formula	space group	case	method	remark	result	lab value
Zr4GeSb7	Pm, monoclinic	-	G₀W₀@r2SCAN	-	Fermi-level band narrowing in r2SCAN-based single-shot GW -2 %; occupied band width W_occ (G0W0 starting from r²SCAN) 5.88 eV; Fermi-level renormalisation factor Z from single-shot GW on r²SCAN 0.723	-
CuCd2	Fddd	-	anisotropic Eliashberg theory in r2SCAN	-	r2SCAN superconducting critical temperature from the anisotropic Eliashberg equations with any spin–orbit coupling (SOC) correction applied 0.0 K	-
AlTi3N4 (aluminum titanium nitride)	Pm-3m, cubic	-	r²SCAN	-	300 K resistivity of 8-nm-wide square nanowires from r2SCAN, corrected for spin-orbit interaction where applicable 28.3 μΩ cm; electron Drude lifetime τD at T = 300 K from r2SCAN, with spin–orbit correction if any 5.1 fs; Ziman resistivity ρe-ph at T = 77 K (r²SCAN plus SOC correction, if any) 1.99 μΩ cm; ħω_p (r2SCAN, incl. any SOC correction) 6.72 eV; temperature coefficient of resistivity (TCR) due to electron-phonon scattering at 300 K 0.417 % per K; resistivity anisotropy ρ_max/ρ_min (r2SCAN, with any spin-orbit correction) 1.00	-
Ti3ZnN (titanium zinc nitride)	Cmcm, orthorhombic	-	r²SCAN	-	resistivity ρ at 300 K 44.0 μΩ cm	-
CuIn5S8	F-43m	-	r2SCAN+rVV10	-	modulus of rigidity 29 GPa; modulus of elasticity in tension 77 GPa	-
Ba-Zn-In compound Ba2Zn3In5	Ibam, orthorhombic	(120) facet	r²SCAN	-	WF 3.51 eV	-
MgCuAs (magnesium copper arsenide)	P4/nmm, tetragonal	-	r²SCAN	-	volume per atom 16.4 Å3/atom	volume = 16.31 Å³/atom (diffraction)
BaAuSb (barium gold antimonide)	P63/mmc, hexagonal	gap: HSE06, wavelength: 365, period: 100, width: 30, height: 150	Meep, on PBEsol	-	365 nm extinction ratio as a wire-grid polarizer 23.8 dB; pass-axis transmittance of the wire grid at 365 nm 66 %	-
Ca6PbO8 (calcium lead oxide)	Fm-3m, cubic	-	r²SCAN	-	modulus of rigidity 65 GPa; modulus of elasticity in tension 162 GPa	-
Ag2SiO3	P212121, orthorhombic	-	HSE	-	theoretical direct band gap 2.15 eV; theoretical density 5.90 g/cc; formation energy with respect to competing phases 21 meV per atom	density = 6070 kg/m³ (orthorhombic)
Cu2SiTeSe2	Imm2, orthorhombic	-	Meep, on r2SCAN with the gap of HSE06	-	365 nm extinction ratio as a wire-grid polarizer 20.0 dB; pass-axis transmittance of the wire grid at 365 nm 70 %	-
Fe-Zn compound Fe4Zn	R-3m, rhombohedral	(01-18) facet	r²SCAN	-	WF 4.39 eV	-
CuAg2SbTe4(213) surface	I-42m, tetragonal	-	r2SCAN+rVV10	-	surface energy per unit area 0.39 J m-2	-
HoPt7Sb2 (holmium platinum antimonide)	I4/mmm, tetragonal	-	r²SCAN	-	theoretical density 15.98 g/cc; formation energy with respect to competing phases -9 meV per atom; total DOS at the Fermi energy 0.27 per eV per atom	-
NbSrBaSiO6	F-43m, cubic	-	GGA-PBEsol	the magnetic order is undecided	magnetic moment per atom 0.10 μB per atom	-
In3Si23 (indium silicide)	Pm-3n, cubic	-	r2SCAN, from the optical spectrum	-	Drude plasma frequency 2.32 eV	-